formula, symmetry, case, method, remark, result
uranium trialuminide, "P6_3/mmc, hexagonal", -, r2SCAN, -, "maximum atomic magnetic moment μ_max 2.38 Bohr magnetons; μ_0M_s 0.00 T; absolute value of the spin polarization at EF 0.00 %; lowest energy among non-FM spin configurations, referenced to FM -123 meV per magnetic atom"
MgSi7P2, "I-4m2, tetragonal", "V(Mg)^0 center, under magnesium-rich conditions", r2SCAN, -, formation energy 2.8 eV
Ti3Mo2Ru2, R-3m, (11-26) surface, r2SCAN, -, surface energy σ 3.1 J m-2
NaAlGeO4, "I-4, tetragonal", -, HSE06, -, net magnetic moment μ 0.0 μ_B/atom
bismuth orthoborate, "P2_1/c, monoclinic", -, r2SCAN, with most of the surface rearranged, average surface energy of the equilibrium crystal shape 0.33 J m-2; proportion of the equilibrium particle surface occupied by the dominant facet type 49 %; degree of flatness of the equilibrium particle shape 1.76; equilibrium crystal shape (ECS) elongation 1.24; ΔEf (5 nm particle) -1.895 eV per atom
tantalum(V) oxide, "Pmmn, orthorhombic", -, "the study of doping limits (r2SCAN, against HSE06's band edges)", -, E_pin(p-type) − E_VBM 1.31 eV; n-type doping limit below the conduction band minimum -0.06 eV
Yb4Al2Sb2Se3, "R-3m, rhombohedral", -, r2SCAN, with spin-orbit coupling, energy above the convex hull of competing phases 53 meV atom⁻¹
InAlP2, "I-42d, tetragonal", -, HSE06, -, atomic volume 23 Å³/atom
HfTa3Ni2, Fmm2, -, r2SCAN, -, net magnetic moment μ 0.0 μ_B/atom
ZnGa2GeN4, "P-42m, tetragonal", -, r2SCAN, -, formation energy per atom -0.4 eV per atom
Cs3ZnCl5, "I4/mcm, tetragonal", -, "a hybrid's calculation of manganese's light (HSE06 ΔSCF on r2SCAN+U's structure, scaled to measurement)", -, luminescence energy of divalent manganese 2.25 eV
CaHgO2, R-3m, -, HSE06, -, calculated minimum vertical gap between the valence and conduction bands 4.21 eV
Ba4InO, "Cmcm, orthorhombic", -, rev-vdW-DF2, the magnetic order is undecided, maximum atomic magnetic moment μ_max 0.05 Bohr magnetons; μ_0M_s 0.06 T; absolute value of the spin polarization at EF 28 %
Rh2Si3Te3, "Pc, monoclinic", -, r2SCAN+rVV10, -, modulus of rigidity (G) 51 GPa; elastic modulus 128 GPa
Cd4SeS3, "Pmn2_1, orthorhombic", -, HSE06, -, calculated minimum vertical gap between the valence and conduction bands 2.04 eV; calculated fundamental gap including spin–orbit effects 1.99 eV
Ni3Ga3Ge2, "R3m, rhombohedral", -, r2SCAN, -, formation energy per atom -0.3 eV per atom
Gd4IrTe3, "P2_1/m, monoclinic", -, r2SCAN+rVV10, -, atomic volume 28 Å³/atom
BaRuRhGe2, "I-4m2, tetragonal", -, revTPSS, -, formation energy per atom -0.6 eV per atom
RhPd3SnTe, "Pmn2_1, orthorhombic", -, r2SCAN+rVV10, -, net magnetic moment μ 0.0 μ_B/atom
Na3SrTaO5, "P-1, triclinic", -, r2SCAN, -, incompressibility 70 GPa
HgIn32Sn8S31, "P1, triclinic", -, r2SCAN, -, net magnetic moment μ 0.0 μ_B/atom
cupric bisulfate (011), "P2_1/c, monoclinic", -, r2SCAN+U+rVV10, -, E_vac − E_VBM 8.7 eV
CsNb3Sn5 (0001), "P6/mmm, hexagonal", -, r2SCAN, -, surface energy σ 0.2 J m-2
Ca5Bi2Mg2TeI6, P3m1, -, HSE06, -, calculated minimum vertical gap between the valence and conduction bands 2.20 eV; calculated fundamental gap including spin–orbit effects 1.29 eV; D_calc 4.07 g/cc; energy above the convex hull of competing phases 10 meV atom⁻¹
CaBe5, "P6/mmm, hexagonal", -, PBEsol, -, net magnetic moment μ 0.0 μ_B/atom
barium cobalt arsenate, "R-3, rhombohedral", -, r2SCAN+U, the magnetic order is undecided, net magnetic moment μ 0.5 μ_B/atom
Zn2SeS, "P-4m2, tetragonal", -, r2SCAN+rVV10, -, modulus of rigidity (G) 32 GPa; elastic modulus 85 GPa
NaRhSi, P4/nmm, -, "r2SCAN, for its lowest face", -, γs 0.28 J m-2; Φ 2.44 eV
ZnIn2Te4, I-4, -, r2SCAN, -, electronic contribution to the dielectric constant from r2SCAN 8.73
Li5Si2, "R-3m, rhombohedral", -, r2SCAN+rVV10, -, atomic volume 14 Å³/atom
CsHf2TaS6, "P6_3/mcm, hexagonal", -, r2SCAN, -, formation energy per atom -1.6 eV per atom
Er6Cu2Al (013), "Immm, orthorhombic", -, r2SCAN, -, surface energy σ 1.3 J m-2